Simulation summary

Calculations on orthorhombic SbSc$_{2}$Sn in Cmcm, #63 with MACE-MPA-0 (machine-learned potential) yield a volume of 24.7 Å3/atom.
With PET-OMat-S+D3(BJ) (machine-learned potential), we obtain for trigonal Al$_{2}$MgO$_{6}$Sn in P$\bar{3}$m1, #164 a volume of 11.6 Å3/atom.
With r2SCAN+D3(BJ), we obtain for AsS2 in Pa-3 a volume of 18.9 Å3/atom.
With PET-OMat-S (machine-learned potential), we obtain for trigonal LiNaNb$_{2}$Te$_{4}$ in P$\bar{3}$m1, #164 a volume of 24.6 Å3/atom.
With r2SCAN+D3(BJ), we obtain for triclinic C$_{6}$H$_{8}$S$_{4}$ in P1, #1 (P = 4 GPa) a volume of 10.6 Å3/atom.
Calculations on C2Cl4N3P in Cmcm (at 1 GPa) with DFT-LDA yield a volume of 16.1 Å3/atom.
With PET-OMat-S (machine-learned potential), we obtain for orthorhombic CTaTi$_{2}$ in Cmmm, #65 a volume of 14.5 Å3/atom.
Calculations on tetragonal BaMgNi$_{5}$P$_{2}$ in P4/mmm, #123 (-0.5% uniaxial strain parallel to [110]) with DFT (PBEsol) yield a volume of 15.1 Å3/atom.
Calculations on CdZn5Se4Te2 in P31m (+1.6% biaxial strain in the (0001) plane) with Stillinger-Weber (force field) yield a volume of 26.0 Å3/atom.
With r2SCAN+rVV10, we obtain for YInRu2O7 in Imma (remark: not the ground state) a volume of 11.5 Å3/atom.
With PET-OMat-S (machine-learned potential), we obtain for monoclinic Ag$_{5}$In$_{4}$Ni in C2/m, #12 (-1.2% (001) biaxial strain) a volume of 21.1 Å3/atom.
With r2SCAN meta-GGA, we obtain for tetragonal AlPt$_{4}$Ti$_{5}$ in P4/mmm, #123 a volume of 15.7 Å3/atom.
With r2SCAN meta-GGA, we obtain for orthorhombic AuIn$_{2}$ in Pnma, #62 (-1.6% (100) biaxial strain) a volume of 22.3 Å3/atom. In experiments on unstrained AuIn2 (Fm-3m), the volume is 22.91 Å³/atom (diffraction).
Calculations on tetragonal ClFYb in P4/nmm, #129 (P = 6 GPa) with HSE06 hybrid DFT (remark: doubtful: two programs disagree under PBEsol) yield a volume of 14.9 Å3/atom.
With rev-vdW-DF2, we obtain for monoclinic Ge$_{2}$Se$_{6}$Te in C2/m, #12 a volume of 24.4 Å3/atom.
With r2SCAN meta-GGA, we obtain for rhombohedral AlBa$_{2}$Pt in R3m, #160 a volume of 38.6 Å3/atom.